Hf2Nb2C2PN (space group I4/mmm) | PET-OMat-S (machine-learned potential) | elastic Debye temperature: 512.6 K
HfZr2TiSi4 (space group Pm), tantalum at the zirconium position (Ta_Zr) (site 1 of 2), x_Ta = 25% | LAK | density of states within about 0.4 eV of the Fermi level: 0.317 states/eV per atom
Hf4Ti2SiGeO16 (space group P-4m2), neutral titanium antisite on the hafnium site (Ti_Hf) (site 1 of 3), supercell size: 24 atoms | PBE0 | calculated widest gap near the Fermi level: 4.783 eV | calculated gap between filled and empty levels: 4.783 eV
Ti2HfCN2 (space group Cm), neutral nitrogen vacancy defect (Vac_N) (next to 3 Hf and 3 Ti), biaxially strained by -1.5% in the (11-20) plane, supercell of 24 atoms, pure-element chemical potentials | PET-MAD-S 1.6 (machine-learned potential) | defect formation energy: 3.3 eV
cubic zinc selenide, neutral lithium at an interstitial site (Li_i), selenium-rich, 32 atoms/cell | DFT (LDA) (remark: doubtful: it includes the strain energy of another functional's geometry) | defect formation energy: 0.2 eV
Mg2ZrO4 (space group Imma), neutral zirconium vacancy defect (Vac_Zr), supercell size: 28 atoms | DFT (LDA) | calculated widest gap near the Fermi level: 3.239 eV | calculated gap between filled and empty levels: 0.000 eV
In2GaAsSb2 (space group Imm2) | MACE-MPA-0 (machine-learned potential) (remark: without LO-TO splitting) | top optical phonon: 204 cm⁻¹
Cs2Ge2Cl3Br3 (space group Cm) | DFT (LDA) (remark: doubtful: the gap is so narrow that the bands may be inverted) | mean electron mass: 0.07 electron masses
HfSi3O8 (space group P2/m), nitrogen at the oxygen position (N_O) (site 2 of 4), x_N = 12.5% | DFT (LDA) | net spin moment of the cell: 0.949 μB | largest spin moment on one atom: 0.459 μB
CoNiB2 (space group Amm2), (0 1 0) face, film thickness 5.8 Å | DFT-PBEsol | work function: 5.0 eV
CuAg3Br4 (space group P-43m) | PET-MAD-S 1.6+D3(BJ) (machine-learned potential) | shear modulus (Hill average): 2.66 GPa | Young's modulus (Hill average): 7.81 GPa | highest zone-centre vibration of the computed cell: 163.5 cm⁻¹ | energy of mixing from AgBr and CuBr in the F-43m structure: -0.145 meV/atom | Poisson's ratio (Hill average): 0.466 | longitudinal speed of sound in a polycrystal: 2.787 km/s
SbAlSe3 (space group P3m1), neutral selenium vacancy defect (Vac_Se) (next to 3 Sb), relative to the pure elements, supercell of 35 atoms | PBE+D3(BJ) | defect formation energy: 1.5 eV
WGeSi (space group Cmcm), (0 1 0) face, film thickness 8.1 Å | DFT-PBE | work function: 4.3 eV
ordered Hf0.5Zr0.5O2, film, in (001) orientation,, thickness ≈ 7 Å, indexed as {100} in the underlying tetragonal cell | DFT-PBEsol | lattice constant a: 3.570 Å | lattice constant b: 5.153 Å | mean distance to the nearest neighbour: 2.008 Å | height between the outermost atoms: 5.677 Å
ordered Ge0.25Si0.75 (space group Pm), indium at the germanium position (In_Ge) (site 1 of 3), 1 out of 6 | DFT-PBEsol | lattice constant a: 6.786 Å | lattice constant b: 3.886 Å | lattice constant c: 9.622 Å | mean distance from the doped site to its 4 nearest neighbours: 2.528 Å | change in volume per atom: 1.827 %
ordered W0.5Mo0.5N (space group P3m1), neutral nitrogen vacancy defect (Vac_N) (next to 3 Mo and 1 W), relative to the pure elements, supercell of 36 atoms | r2SCAN+SOC (remark: doubtful: it includes the strain energy of another functional's geometry) | defect formation energy: 1.4 eV
InGaAsSb (space group R3m), (11-20) surface, 8.8 Å film | MACE-MPA-0 (machine-learned potential) | surface energy: 0.4 J/m²
YScInN3 (space group Imm2), neutral H interstitial, 30-atom cell, from the pure elements | DFT-PBEsol | defect formation energy: 1.2 eV
monoclinic KO3Cl | DFT-PBEsol | volume: 17 Å³ per atom [lab value: volume 17.05 Å³/atom (diffraction)]
Si2GeO6 (space group C2), neutral H interstitial, 36-atom cell | DFT-PBEsol | net spin moment of the cell: 1 μB
Ba2LaTaO6 (space group C2/m), (0 1 0) face, film thickness 6.1 Å | DFT-PBE | calculated smallest direct gap: 2.637 eV
L12 PtAu3 | DFT-PBE | density of states within about 0.4 eV of the Fermi level: 0.433 states/eV per atom
Ru3RhAl4 (space group Im-3m), nickel at the rhodium position (Ni_Rh), 1 out of 4 | DFT-r2SCAN | substitution energy: 0.8 eV
α-tungsten, (1 1 0) face, film thickness 9.0 Å | DFT (LDA) | density of states within about 0.2 eV of the Fermi level: 0.776 states/eV per atom